DFT results

KIBr6 [C2/m] was studied in optPBE-vdW (remark: doubtful: the k-points may have missed a band edge, or a crossing of bands), where its calculated width of the largest electronic gap close to EF equals 1.417 eV and its calculated ε(lowest unoccupied) − ε(highest occupied) equals 1.417 eV.

Within PBEsol, the point defect v_F^{0} (site 1 of 2) in trigonal Ba1 F6 In1 V1 [P3m1, #156] (27-atom supercell) (remark: doubtful) is found to have a calculated width of the largest electronic gap close to EF of 1.612 eV.

As measured, SiO2 (phase not stated) has a band gap of 9.0 eV (indirect). Within MS-PBEl, keatite (SiO2) is found to have a calculated width of the largest electronic gap close to EF of 6.434 eV and a calculated ε(lowest unoccupied) − ε(highest occupied) of 6.434 eV.

The point defect Ru_Si in cubic N2 Si1 [Pa-3, #205] (1 out of 16) was studied in r2SCAN+rVV10, where its calculated width of the largest electronic gap close to EF equals 3.233 eV.

Within r2SCAN+rVV10, the point defect Na_Si in cubic Ni2 O4 Si1 [Fd-3m, #227] (1 out of 8) is found to have a calculated width of the largest electronic gap close to EF of 1.595 eV and a calculated ε(lowest unoccupied) − ε(highest occupied) of 0.000 eV.

Within MS0, orthorhombic Cl17 P1 W6 [Imm2, #44] is found to have a calculated width of the largest electronic gap close to EF of 0.377 eV and a calculated ε(lowest unoccupied) − ε(highest occupied) of 0.000 eV.

Within HSE06, a neutral Ga interstitial in In2GaAl3Sb6 [P3m1] (36-atom cell) is found to have a calculated width of the largest electronic gap close to EF of 0.604 eV and a calculated ε(lowest unoccupied) − ε(highest occupied) of 0.000 eV.

Within r2SCAN+D3(BJ)-ATM+SOC, HgZn2Te3 [Pm] is found to have a calculated width of the largest electronic gap close to EF of 0.643 eV and a calculated ε(lowest unoccupied) − ε(highest occupied) of 0.643 eV.

Experiment gives As3 In5 P2 (alloy, F-43m) a band gap of 0.79 eV (film, 77 K, photoluminescence). The point defect Se_As (site 2 of 2) in orthorhombic As3 In5 P2 [F222, #22] (1 out of 9) was studied in HSE06, where its calculated width of the largest electronic gap close to EF equals 0.609 eV and its calculated ε(lowest unoccupied) − ε(highest occupied) equals 0.000 eV.

Within r2SCAN-L, the point defect Ga_Zn in orthorhombic Cd1 Se1 Te1 Zn1 [Pmn2_1, #31] (12.5% Ga doping) is found to have a calculated width of the largest electronic gap close to EF of 0.469 eV and a calculated ε(lowest unoccupied) − ε(highest occupied) of 0.000 eV.

When Zn2PN3 (Cmc21) is measured, the band gap is 4.2 eV (powder, N K-edge X-ray emission and absorption spectroscopy). Zn2PN3 [Cm] was studied in HSEsol, where its calculated width of the largest electronic gap close to EF equals 4.131 eV and its calculated ε(lowest unoccupied) − ε(highest occupied) equals 4.131 eV.

Experimentally, InAs (F-43m) has a band gap of 0.35 eV (cubic, 293 K). Within r2SCAN0, zinc-blende InAs is found to have a calculated width of the largest electronic gap close to EF of 1.308 eV and a calculated ε(lowest unoccupied) − ε(highest occupied) of 1.308 eV.

The point defect Bi_Te in monoclinic Fr2 Te2 Zn1 [C2/c, #15] (1 out of 12) was studied in DD-r2SCANH (remark: doubtful), where its calculated width of the largest electronic gap close to EF equals 1.850 eV.

Within rVV10, the point defect Ag_Pt in rhombohedral N2 O2 Pt1 [R-3m, #166] (1 out of 7) (remark: doubtful) is found to have a calculated width of the largest electronic gap close to EF of 1.044 eV.

Experiment gives LiNbO3 (R3c) an optical gap of 3.78 eV (ferroelectric, direct, optical absorption). trigonal LiNbO3 was studied in B3PW91, where its calculated width of the largest electronic gap close to EF equals 5.330 eV and its calculated ε(lowest unoccupied) − ε(highest occupied) equals 5.330 eV.

monoclinic Be1 Te2 Zn1 [Cm, #8] was studied in PBEsol (remark: doubtful: it relaxed to a cell whose proportions differ from the given one's by over 8%), where its calculated width of the largest electronic gap close to EF equals 1.908 eV and its calculated ε(lowest unoccupied) − ε(highest occupied) equals 1.908 eV.

Within HSE06, Ag2ZnSnS3Te [P1] is found to have a calculated width of the largest electronic gap close to EF of 0.938 eV and a calculated ε(lowest unoccupied) − ε(highest occupied) of 0.938 eV.

Within MN15, ScInAl2N4 [P3m1] is found to have a calculated width of the largest electronic gap close to EF of 3.873 eV and a calculated ε(lowest unoccupied) − ε(highest occupied) of 3.873 eV.

Measurements on undoped HfO2 (phase not stated) find a band gap of 5.9 eV. Within r2SCANh, Fe substituting for Hf in HfO2 [P42/nmc] (1 in 16) is found to have a calculated width of the largest electronic gap close to EF of 1.853 eV, a calculated ε(lowest unoccupied) − ε(highest occupied) of 1.853 eV, a total magnetic moment per cell of 4 μ_B and a highest spin magnetic moment among all atomic sites of 3.354 μ_B.

Within RS-DDH+SOC, the point defect P_N (site 1 of 6) in monoclinic N6 Ta3 Y1 [P2_1/m, #11] (2.78% P doping) is found to have a calculated width of the largest electronic gap close to EF of 0.980 eV and a calculated ε(lowest unoccupied) − ε(highest occupied) of 0.980 eV.

In the lab, undoped S2 Zr1 (P-3m1) shows a band gap of 1.82 eV. Within HSE06, the point defect Se_S (site 2 of 3) in monoclinic S2 Zr1 [C2/m, #12] (4.17% Se doping) is found to have a calculated width of the largest electronic gap close to EF of 1.761 eV and a calculated ε(lowest unoccupied) − ε(highest occupied) of 1.761 eV.

Measurements on undoped CuGaO2 (R-3m) find a band gap of 2.55 eV (powder, optical absorption). The point defect Mo_Ga in delafossite CuGaO2 (14.3% Mo doping) was studied in TASK, where its calculated width of the largest electronic gap close to EF equals 1.270 eV and its calculated ε(lowest unoccupied) − ε(highest occupied) equals 1.270 eV.

rhombohedral F6 In1 Li2 Na1 [R3, #146] was studied in HSE06, where its calculated width of the largest electronic gap close to EF equals 7.599 eV and its calculated ε(lowest unoccupied) − ε(highest occupied) equals 7.599 eV.

The point defect Cl_i^{0} in tetragonal Cl2 Li1 Rb1 [P4/nmm, #129] (32-atom supercell) was studied in evGW0@r2SCAN (remark: doubtful), where its calculated width of the largest electronic gap close to EF equals 3.941 eV.